Simulation summary

Formula, Symmetry, System, Theory, V/N [A^3/atom], experimental value
Pb3I4Br2, R-3m, -, rev-vdW-DF2, 40.1, -
tetragonal LiIBr2, P42/m, -, r2SCAN+D4, 36.5, -
cubic Rh2CdTe, Fm-3m, -, r2SCAN, 17.0, -
SmSbO4, P21/c, -, r2SCAN, 13.0, -
YbH2, P-62m, -, r2SCAN, 10.9, YbH2 (Fm-3m): volume = 12.08 Å³/atom (diffraction)
orthorhombic K2AgAs, Cmcm, -, r2SCAN+rVV10, 29.0, K2AgAs (C2221): volume = 29.86 Å³/atom (diffraction)
orthorhombic Ca2SiO4 (calcium orthosilicate), Pna21, no spin, r2SCAN, 12.9, Ca2SiO4 (P21/c): volume = 12.32 Å³/atom (diffraction)
rhombohedral ordered GeTe0.5Se0.5, R3m, -, r2SCAN+rVV10, 26.0, -
hexagonal Nb3Te4, P63/m, -, r2SCAN, 26.5, volume = 25.69 Å³/atom (diffraction)
rhombohedral BaPb2Bi2, R-3m, -, r2SCAN+rVV10, 37.9, -
orthorhombic ZnAl2As4, Pna21, -, r2SCAN, 23.2, -
monoclinic FrB3O5, C2/c, -, r2SCAN, 12.1, -
MoNiB2, Amm2, -, r2SCAN, 9.2, -
trigonal BaZnO2 (barium zinc oxide), P3121, -, r2SCAN+rVV10, 16.6, volume = 17.00 Å³/atom (diffraction)
MgIBr, R3m, -, rev-vdW-DF2, 30.6, -
Li9Lu, R-3m, no spin, r2SCAN, 21.6, -